Simulation summary

crystal & symmetry & system & method & remark & EA [eV] & expt. \\
\hline
germanium monosulfide (GeS) & R3m & (11-20) slab, film thickness 9.4 Å & PBEsol+SOC & - & 4.05 & GeS (Pnma): electron affinity = 4.11 eV (photoemission ionisation energy minus band gap) \\
Li2BaGeO4 & I-42m & (100) surface, 5.4 Å film & GGA-PBEsol & - & 2.67 & - \\
ordered ZnS$_{0.25}$Se$_{0.5}$Te$_{0.25}$ & R3m & (11-20) slab, film thickness 10.0 Å & GGA-PBEsol & - & 3.77 & - \\
BeCdO2 & I-42d & (110) surface, 6.5 Å film & optB86b-vdW & - & 4.23 & - \\
GeSi$_5$ & P2/c & (001) slab, film thickness: 12.3 Å, termination: H & LDA & - & 4.09 & - \\
VAg$_2$BaS$_4$ & I222 & (010) slab, film thickness 3.5 Å & HSE & - & 3.85 & - \\
calcium hexafluorotitanate (CaTiF$_6$) & Fm-3m & (001) slab, film thickness 4.1 Å & GGA-PBEsol & - & 4.37 & - \\
PdCa$_3$Ba & I4mm & (100) slab, film thickness 5.7 Å & GGA-PBEsol & - & 2.45 & - \\
Cu$_2$MgSiSSe$_3$ & Cm & (010) slab, film thickness 11.9 Å & HSE & - & 3.60 & - \\
BPSe$_4$ & I-4 & (100) slab, film thickness 8.4 Å & WC & - & 5.03 & - \\
SiS2 & - & Ga substituting for Si in a sheet, 6.25% Ga & HSE & doubtful: the run may have ended in a false, metastable or unconverged electronic or spin state & 6.79 & - \\
ordered Sn$_{0.5}$Ge$_{0.5}$Se & P2$_1$/c & free-standing 2D crystal, 1-layer slab & HISS & - & 3.16 & - \\
Li$_5$NBr$_2$ & Immm & (010) slab, film thickness 6.0 Å & GGA-PBEsol & - & 2.17 & - \\
ordered Cd$_{0.2}$Hg$_{0.6}$Zn$_{0.2}$Se & Imm2 & (100) slab, film thickness 8.5 Å & LDA & - & 4.74 & - \\
Bi$_2$HgRb$_2$Cs$_2$ & R-3m & (11-20) slab, film thickness 9.5 Å & LDA & - & 2.79 & - \\
ZnHg$_2$S$_3$ & Cmc2$_1$ & (010) slab, film thickness 10.5 Å & r²SCAN+D3(BJ)+SOC & - & 4.66 & - \\
TlZnCl3 & C2/m & (001) surface, 14.6 Å film & r²SCAN & - & 2.81 & - \\
TlLiSe$_2$ & I-42d & (110) slab, film thickness 8.4 Å & vdW-DF3-opt1 & - & 4.84 & - \\
Mo$_2$VCsO$_8$ & P-3m1 & (10-10) slab, film thickness 14.7 Å & GGA-PBEsol & - & 4.13 & - \\
ZnMoO4 & P2/c & (001) surface, 7.3 Å film & r²SCAN & - & 5.23 & - \\
Re2SSeTe2 & P-1 & sheet, 1 layer & mBEEF & - & 4.13 & - \\
tetragonal LiAlSe2 & I-42d, #122 & (110) face, 4.1 Å film & LAK & - & 2.78 & - \\
Ga4NPAs2 & I-42m & (100) surface, 13.3 Å film & r²SCAN & - & 4.45 & - \\
ordered GeS$_{0.5}$Te$_{0.5}$ & P2$_1$/m & (100) slab, film thickness 11.5 Å & HSE & - & 3.40 & - \\
Sb$_3$AsS$_6$ & Pmc2$_1$ & free-standing 2D crystal, 1-layer slab & HISS & doubtful & 4.47 & - \\
TlGeSbBr$_6$ & P312 & (11-20) slab, film thickness 10.7 Å & HSE & - & 3.75 & - \\
Sc4GeTe4 & C2/m & (110) surface, 11.3 Å film & r²SCAN & - & 4.21 & - \\
Pt$_2$HfS$_6$ & R-3 & free-standing 2D crystal, layer count 3 & LDA & - & 4.97 & - \\
BiScTe$_3$ & - & free-standing 2D crystal & r²SCAN & doubtful & 4.63 & - \\
PtSnS$_3$Se & Cm & free-standing 2D crystal, layer count 2 & HSE06+D3(BJ) & doubtful & 4.69 & - \\
anticotunnite lithium sulfide & - & (010) slab, film thickness 5.6 Å & rVV10 & - & 2.44 & - \\
InYSe$_2$ & R3m & (11-20) slab, film thickness 6.1 Å & LDA & - & 3.28 & - \\